Simulation summary

crystal; space group; case; method; result; measured
monoclinic CrCl₃; -; nanosheet, 1-layer slab; HSE06; calculated electronic band gap 4.03 eV; CrCl3 (C2/m): band gap 2.68 eV (film, 1 layer, 4.3 K, scanning tunnelling spectroscopy)
Li₂GaAlGe₂; R3m, No. 160; -; PBE; "unit-cell parameter a 4.274 Å; cell length c 20.91 Å"; -